DFT results

With OFR2, we obtain for the Pb(Si) defect in SrAgCuSi₂ (I-4m2) (1 in 10) (remark: doubtful: it includes the strain energy of another functional's geometry) a ΔE_sub of 0.5 eV.
With HSE06 hybrid DFT, we obtain for Mn substituting for Cu in MgCu4Bi (F-43m) (1 in 16) (remark: doubtful) an average DOS within approximately ±0.4 eV of the Fermi level of 0.294 states/eV per atom.
Calculations on a neutral Al interstitial in Ag3Al4 (R3) (28-atom cell, Al-rich) with MACE-MPA-0 (machine-learned potential) yield a defect formation energy of 2.1 eV.
Calculations on Ga₆P₂As₃Sb (Pmm2) with r2SCAN meta-GGA yield a volume of 23 Å³/atom.
With HSE06 hybrid DFT, we obtain for Y₅AuCu₄(101) surface (P4/mmm) (10.2 Å film) (remark: doubtful: it includes the strain energy of another functional's geometry) a γ_surf of 1.3 J/m2.
Calculations on the V(S)[0] defect (site 1 of 3) in a sheet of MnNb₂S₆ (27-atom cell) with DFT (PBEsol) (remark: not the ground state) yield a separation of the outermost nuclei along the surface normal of 3.613 angstrom, an average outward displacement of the defect's nearest neighbors of 0.185 angstrom and a maximum displacement of a host atom from its unrelaxed position of 0.277 angstrom.
Calculations on omega-Ta (P6/mmm) with DFT (PBEsol) yield a calculated energy band gap of 0.0 eV. When Ta (Im-3m) is measured, the band gap is 0 eV (a metal, no gap).
With HSE06 hybrid DFT, we obtain for Pt₅Ni(010) surface (Cmmm) (11.6 Å film) a total magnetic moment per atom of 0.4 μ_B/atom.
Calculations on V₂Pd(100) surface (P4/nmm) (5.9 Å film) with DFT-LDA yield a workfunction of 3.7 eV.
With HSE06 hybrid DFT, we obtain for the V(Ru)[0] defect in Ti₂RuRh (Fm-3m) (32-atom cell) an average DOS within approximately ±0.4 eV of the Fermi level of 0.629 states/eV per atom.
Calculations on PdAu₄Al(010) surface (Amm2) (6.0 Å film) with HSE06 hybrid DFT (remark: doubtful: it includes the strain energy of another functional's geometry) yield a γ_surf of 1.1 J/m2.
With DFT (PBEsol), we obtain for TiNb₃Mo₂Al₄ (P1) a calculated energy band gap of 0.0 eV.
Calculations on the V(U)[0] defect in UAsSb (P4/nmm) (24-atom cell, from the pure elements) with PET-OMat-S (machine-learned potential) yield a defect formation energy of 3.5 eV.
Calculations on the N(O) defect in SrCu₂O₂ (I4₁/amd) (12.5% N) with r2SCAN meta-GGA yield a total spin moment ms of the cell of 1 μB and a max. atomic spin moment ms of 0.327 μB.
With DFT (PBEsol), we obtain for the V(Zn)[0] defect (next to 1 As, 1 Br and 2 I) in Zn₃AsBr₂I (Pm) (28-atom cell) an average outward displacement of the defect's nearest neighbors of -0.295 angstrom and a maximum displacement of a host atom from its unrelaxed position of 1.592 angstrom.
With SevenNet-l3i5 (machine-learned potential), we obtain for Ba₄SnF₁₀ (I4/m) a shear modulus (VRH average) of 21.78 GPa, an E_Hill of 58.19 GPa, an elastic modulus C11 of 89.87 GPa, an elastic modulus C12 of 43.84 GPa, an elastic modulus C13 of 43.10 GPa and an elastic modulus C33 of 91.29 GPa.